First-principles data

Calculations on Gd2NiSi3 (space group C222_1, no. 20) with DFT-r2SCAN yield a maximum atomic magnetic moment μ_max of 7.10 μB, a μ0M of 0.01 T, an absolute DOS spin polarization at EF of 10 % and a FM stabilisation energy against the most favourable competing order of -3 meV per magnetic atom.
With DFT-r2SCAN, we obtain for Sr5Fe6O18 (space group Immm) a maximum atomic magnetic moment μ_max of 3.03 μB, a μ0M of 0.80 T, an absolute DOS spin polarization at EF of 8 % and a FM stabilisation energy against the most favourable competing order of 58 meV per magnetic atom.
With DFT-r2SCAN, we obtain for MnCoB2 (space group Pmc2_1, no. 26) a maximum atomic magnetic moment μ_max of 2.19 μB, a μ0M of 0.84 T, an absolute DOS spin polarization at EF of 49 % and a FM stabilisation energy against the most favourable competing order of 48 meV per magnetic atom. Experiment gives Co0.5Mn0.5B (alloy, Pnma) a saturation moment per atom of 0.4245 μB (VSM).
Calculations on Li2CuO2 (space group Immm, no. 71) with DFT-PBE yield a maximum atomic magnetic moment μ_max of 0.55 μB, a μ0M of 0.00 T and a FM stabilisation energy against the most favourable competing order of -16 meV per magnetic atom. In experiments on it, the ordered moment is 0.96 μB (for Cu, with the whole moment ascribed to copper, at 1.5 K, by neutron diffraction, on a powder) and the saturation moment per atom is 0.198 μB (single crystal, in a saturating field, 1.45 K, pulsed-field magnetization to 60 T).